Calculations on hexagonal TiMoCo6 (space group P-6m2) (at 16 GPa) with PBEsol yield a V/N of 10 Å³ per atom.

With rev-vdW-DF2, we obtain for trigonal ordered SnReSe2.5Te1.5 (space group P3m1) (at 2 GPa) a V/N of 24 Å³ per atom.

Calculations on ilmenite nickel(II) titanate (space group R-3) with MACE-MPA-0 (machine-learned potential) (remark: not the ground state) yield a V/N of 10 Å³ per atom. As measured, it has a volume of 10.11 Å³/atom (diffraction).

Calculations on orthorhombic CrOs3 (space group Pmmn) with PBEsol yield a V/N of 13 Å³ per atom.

Calculations on orthorhombic ordered MgS0.25Se0.5Te0.25 (space group Pmm2) (at 2 GPa) with r²SCAN yield a V/N of 26 Å³ per atom.

Calculations on hexagonal ordered Ti2Sn0.5Si0.5C (space group P-6m2) (-0.5% uniaxial strain along [11-20]) with MACE-MPA-0 (machine-learned potential) yield a V/N of 14 Å³ per atom.

With PBEsol, we obtain for hexagonal La2S2HF (space group P-6m2) a V/N of 18 Å³ per atom.

Calculations on hexagonal RbBaAs (space group P-62m) with SevenNet-0 (machine-learned potential) yield a V/N of 39 Å³ per atom.

With PET-MAD-S 1.6 (machine-learned potential), we obtain for rhombohedral Al5SeP4 (space group R-3m) a V/N of 17 Å³ per atom.

With PBEsol, we obtain for SnSiC4P8 (space group P-43m) a V/N of 60 Å³ per atom.

With MACE-MPA-0 (machine-learned potential), we obtain for monoclinic MgCd3Zn2O6 (space group Cm) a V/N of 14 Å³ per atom.

With rev-vdW-DF2, we obtain for MgSn2O3 (space group C2/m) a V/N of 17 Å³ per atom.

With SCAN+rVV10, we obtain for tetragonal Pb4MgSeTe4 (space group I4/mmm) a V/N of 32 Å³ per atom.

With HISS, we obtain for monoclinic Au3Pd7 (space group C2/m) a V/N of 16 Å³ per atom.

With PBEsol, we obtain for rhombohedral CrRuIrGa (space group R3m) (-2% uniaxial strain along [1-100]) a V/N of 13 Å³ per atom.

Calculations on tetragonal In2GaP2As (space group I4mm) with r²SCAN yield a V/N of 20 Å³ per atom.

Calculations on tetragonal Na2ZnSnSe4 (space group I-42m) with AM05 yield a V/N of 24 Å³ per atom.

Calculations on tetragonal PtLi8 (space group I4/mmm) (-3.6% biaxial strain in the (001) plane) with PBEsol yield a V/N of 16 Å³ per atom.

With TPSSh, we obtain for tetragonal Ba5Bi2O2 (space group P4/mmm) a V/N of 34 Å³ per atom.

With PBEsol, we obtain for monoclinic Ag3Cd2SbO6 (space group C2/m) a V/N of 15 Å³ per atom.

With SevenNet-0 (machine-learned potential), we obtain for Ag4Cu3Al (space group I4/mmm) a V/N of 15 Å³ per atom.

With r²SCAN, we obtain for orthorhombic Sc5Sb (space group Cmmm) (at 1 GPa) a V/N of 23 Å³ per atom.

With MACE-MPA-0 (machine-learned potential), we obtain for monoclinic Pb2CdSnSe2S2 (space group Pm) (+1.6% biaxial strain in the (100) plane) a V/N of 27 Å³ per atom.

With HSE06, we obtain for Cs2Se5 (space group C2/m) a V/N of 36 Å³ per atom.